compound, symmetry, functional, remark, E_f [eV/atom], experimental value
SnGeSSe, R3m, LDA, -, -0.35, -
AlGaNAs, P3m1, GGA-PBE, -, -0.34, -
PbHfSr2O6, P4/mmm, revPBE, doubtful: it includes the strain energy of another functional's geometry, -2.26, -
PtAl2, I4/mmm, PET-OMat-S (machine-learned potential), -, -0.71, PtAl2 (Fm-3m): formation enthalpy = -252 kJ/mol (quoted from the de Boer and Pretorius compilations)